Simulation summary

compound	symmetry	system	theory	result	measured
monoclinic Cr$_4$F$_{14}$O	#12	-	r²SCAN+U+rVV10	net magnetization 0.00 μB per atom	-
monoclinic MgSe$_4$V$_2$	#12	-	HSE06+D3	E$_{form}$ -1.22 eV per atom	-
defect stannite Ga$_2$Se$_4$Zn	-	(103) surface plane	r²SCAN+rVV10	specific surface energy 0.57 J/m2	-
W3Co5B2	Cmmm	-	r2SCAN	E$_{form}$ -0.09 eV per atom	-
orthorhombic Ga$_3$N$_4$Y	#36	-	r2SCAN	V/N 12.3 Å³/atom	-
tetragonal GePa$_2$S	#123	-	r2SCAN	bulk modulus K 123 GPa	-
CsCr2OsO6	P6322	-	PBEsol	μ_0M (PBEsol) 0.00 T	-
monoclinic AlGaO$_5$Pt	#13	-	r2SCAN	V/N 10.0 Å³/atom	-
tetragonal Fe$_2$O$_6$Ru	#136	-	r²SCAN+U	volumetric mass density 5.47 g/cc; formation energy with respect to competing phases 38 meV/atom; density of states at the Fermi level 0.20 per eV per atom	-
Mg4Sb3As5	Cm	-	r²SCAN+rVV10	net magnetization 0.00 μB per atom	-
orthorhombic B$_2$O$_5$Si	#55	-	diffusion Monte Carlo on cohesion (with LDA's fixed nodes)	atomisation energy per atom calculated with diffusion QMC 6.47 eV per atom	-
trigonal AuGeSn$_5$	#156	-	r2SCAN	volumetric mass density 6.85 g/cc; formation energy with respect to competing phases 39 meV/atom; energy of cohesion 3.37 eV per atom; density of states at the Fermi level 0.13 per eV per atom	-
cubic Al$_{16}$Fe$_7$Nb$_6$	#225	double counting: fixed, bands: pbesol, kelvin: 600	PBEsol+DMFT at 600 K with a fixed double counting	smaller of the magnetic-ion shares of the valence and conduction band edge states in DMFT, taken as 0 when no gap exists or a wide band sets it 0.00 %	-
CaFeO3	P63/mmc	-	r²SCAN+U	highest magnetic moment on any atom 3.14 μB; J$_s$ 0.00 T; energetic preference for ferromagnetism over the lowest-lying alternative ordering -23 meV per magnetic atom	CaFeO3 (Pnma): ordered moment = 3.5 μB (for Fe, the larger of two Fe moments, in a spiral model, at 15 K, by neutron diffraction, on a powder)
monoclinic AsIn$_2$N	#4	-	r²SCAN+rVV10	E$_{form}$ -0.20 eV per atom	-
trigonal Al$_6$Ni$_2$O$_{11}$	#147	-	r²SCAN+U	net magnetization 0.00 μB per atom	-
hexagonal Ru$_3$W	#194	-	r2SCAN	volumetric mass density 14.40 g/cc; formation energy with respect to competing phases -3 meV/atom; energy of cohesion 6.77 eV per atom; density of states at the Fermi level 1.00 per eV per atom	-
monoclinic Cu$_2$O$_4$Y	#15	-	r2SCAN	G 71 GPa; elastic modulus (E) 188 GPa	-
troilite FeS	-	-	r²SCAN+rVV10	volumetric mass density 4.92 g/cc; energy of cohesion 4.53 eV per atom	density = 4.84 g/cm³ (given as specific gravity); FeS (phase not stated): cohesive energy = 792 kJ/mol (heats of formation)
monoclinic MoN$_5$Ta$_2$	#5	-	r2SCAN	E$_{form}$ -0.91 eV per atom	-
CoNi2Zn2P2S2	P1	-	r²SCAN+rVV10	V/N 15.1 Å³/atom	-
monoclinic BaCrMnO$_6$	#11	-	r²SCAN+U	computed min. direct gap 1.25 eV	-
orthorhombic Al$_6$Ge	#21	-	r2SCAN	E$_{form}$ 0.03 eV per atom	-
Mn3InAl5	P4/nmm	-	r2SCAN	V/N 15.5 Å³/atom	-